Calculations on substitutional Sb on the Si site (SbSi) in Ag₂ZnSiTe₄ [I-42m] (1 of 5 replaced) with DD-RSH-CAM (remark: doubtful) yield a theoretical largest eigenvalue gap in the neighborhood of the Fermi level of 0.585 eV and a total magnetization of the cell of 1 μ_B.
With HSE06+D3, we obtain for Be2Cl3I [Cm] a theoretical largest eigenvalue gap in the neighborhood of the Fermi level of 6.563 eV and a theoretical E_LUMO − E_HOMO of 6.563 eV.
Calculations on a neutral Nb monovacancy (VNb) in Nb₄Pt₅Ge₅ [P1] (supercell of 28 atoms) with HSE yield a theoretical largest eigenvalue gap in the neighborhood of the Fermi level of 0.391 eV and a theoretical E_LUMO − E_HOMO of 0.000 eV.
With r²SCAN, we obtain for Mo₆S₇Br [P1] (two dopants in close proximity) a theoretical largest eigenvalue gap in the neighborhood of the Fermi level of 0.928 eV and a theoretical E_LUMO − E_HOMO of 0.000 eV.
Calculations on SnTi₃O₇ [P2₁/m] with HSE12s yield a theoretical largest eigenvalue gap in the neighborhood of the Fermi level of 2.712 eV and a theoretical E_LUMO − E_HOMO of 2.712 eV.
Calculations on TlHSnF₆ [P1] with optPBE-vdW yield a theoretical largest eigenvalue gap in the neighborhood of the Fermi level of 4.009 eV and a theoretical E_LUMO − E_HOMO of 4.009 eV.
With HSE, we obtain for Cd₈S₇Se [Pmm2] a theoretical largest eigenvalue gap in the neighborhood of the Fermi level of 1.940 eV and a theoretical E_LUMO − E_HOMO of 1.940 eV.
With HSE, we obtain for Cd substituting for Zn (next to 4 Se) in Zn4SSe3 [P-4m2] (1 in 16) a theoretical largest eigenvalue gap in the neighborhood of the Fermi level of 2.474 eV and a theoretical E_LUMO − E_HOMO of 2.474 eV.
Calculations on ZnSnSi₂O₇ [C2/c] with PBEsol+D3(BJ) yield a theoretical largest eigenvalue gap in the neighborhood of the Fermi level of 2.922 eV and a theoretical E_LUMO − E_HOMO of 2.922 eV.
Calculations on substitutional Sc on the vanadium site (Sc_V) in CaV₂O₅ [Pmmn] (1 of 8 replaced) with GGA-PBEsol (remark: doubtful: the moment doesn't fit the electron count, so bands are partly filled on this k-mesh) yield a theoretical largest eigenvalue gap in the neighborhood of the Fermi level of 1.560 eV and a theoretical E_LUMO − E_HOMO of 0.000 eV.
Calculations on substitutional Si on the C site (SiC) in Y₂CI₂ [R-3m] (1 of 7 replaced) with LDA yield a theoretical largest eigenvalue gap in the neighborhood of the Fermi level of 0.329 eV and a theoretical E_LUMO − E_HOMO of 0.329 eV.
Calculations on In₂GaAlAs₄ [P-4m2] with r²SCAN+rVV10 yield a theoretical largest eigenvalue gap in the neighborhood of the Fermi level of 0.777 eV and a theoretical E_LUMO − E_HOMO of 0.777 eV.
Calculations on a neutral Se monovacancy (VSe) in Cd₃S₂Se [P6₃mc] (supercell of 36 atoms) with RS-DDH yield a theoretical largest eigenvalue gap in the neighborhood of the Fermi level of 1.878 eV and a theoretical E_LUMO − E_HOMO of 1.878 eV.
With B3LYP, we obtain for orthorhombic CuGeO₃ [Pmma] (remark: not the ground state) a theoretical largest eigenvalue gap in the neighborhood of the Fermi level of 3.280 eV, a theoretical E_LUMO − E_HOMO of 3.280 eV and a highest spin magnetic moment among all atomic sites of 0.749 μ_B. As measured, it has a band gap of 3.5 eV (orthorhombic chain germanate, optical absorption).
With HSE12, we obtain for Y substituting for Ca in CaWO4 [I41/a] (25% Y) a theoretical largest eigenvalue gap in the neighborhood of the Fermi level of 4.298 eV, a theoretical E_LUMO − E_HOMO of 0.355 eV, a total magnetization of the cell of 1 μ_B and a highest spin magnetic moment among all atomic sites of 0.699 μ_B.
With HSE, we obtain for substitutional Au on the Ag site (AuAg) in Ag₂SiTe₃ [Cm] (1 of 12 replaced) a theoretical largest eigenvalue gap in the neighborhood of the Fermi level of 1.185 eV and a theoretical E_LUMO − E_HOMO of 1.185 eV.
With DD-r²SCANH, we obtain for substitutional vanadium on the Ge site in Tl₂GeSe₃ [P-1] (1 of 6 replaced) a theoretical largest eigenvalue gap in the neighborhood of the Fermi level of 2.080 eV, a theoretical E_LUMO − E_HOMO of 2.080 eV, a total magnetization of the cell of 1 μ_B and a highest spin magnetic moment among all atomic sites of 1.136 μ_B. Measurements on undoped Tl2GeSe3 (triclinic, P-1) find a band gap of 1.7 eV.
Calculations on substitutional Ni on the Ga site (NiGa) in hexagonal GaP (1 of 18 replaced) with SCAN+rVV10 (remark: doubtful: the moment doesn't fit the electron count, so bands are partly filled on this k-mesh) yield a theoretical largest eigenvalue gap in the neighborhood of the Fermi level of 0.985 eV and a theoretical E_LUMO − E_HOMO of 0.000 eV. Measurements on GaP (wurtzite, P63mc) find a band gap of 2.13 eV (nanostructure, 4 K).
With LDA, we obtain for WMo₃S₄Se₄ [Imm2] a theoretical largest eigenvalue gap in the neighborhood of the Fermi level of 0.909 eV and a theoretical E_LUMO − E_HOMO of 0.909 eV.
Calculations on substitutional As on the Se site (AsSe) (site 2 of 2) in W₂SeTe₃ [Cm] (1 of 4 replaced) with r²SCAN+rVV10 yield a theoretical largest eigenvalue gap in the neighborhood of the Fermi level of 0.561 eV and a theoretical E_LUMO − E_HOMO of 0.000 eV.
With evGW@r²SCAN, we obtain for Na2BaSiSe4 [I-42m] a theoretical largest eigenvalue gap in the neighborhood of the Fermi level of 3.969 eV and a theoretical E_LUMO − E_HOMO of 3.969 eV.
Calculations on Sb substituting for P (site 1 of 8) in In3Al5P8 [R3m] (1 in 24) with HSE yield a theoretical largest eigenvalue gap in the neighborhood of the Fermi level of 1.414 eV and a theoretical E_LUMO − E_HOMO of 1.414 eV.
Calculations on substitutional Ca on the Na site (CaNa) in NaAgF₄ [Fmmm] (1 of 4 replaced) with GGA-PBEsol (remark: doubtful: it relaxed to a cell whose proportions differ from the given one's by over 8%) yield a theoretical largest eigenvalue gap in the neighborhood of the Fermi level of 3.584 eV and a theoretical E_LUMO − E_HOMO of 0.000 eV.
Calculations on substitutional Br on the I site (BrI) (next to 2 Cd) in CdZnI₄ [P-4m2] (1 of 16 replaced) with DSH yield a theoretical largest eigenvalue gap in the neighborhood of the Fermi level of 4.224 eV and a theoretical E_LUMO − E_HOMO of 4.224 eV.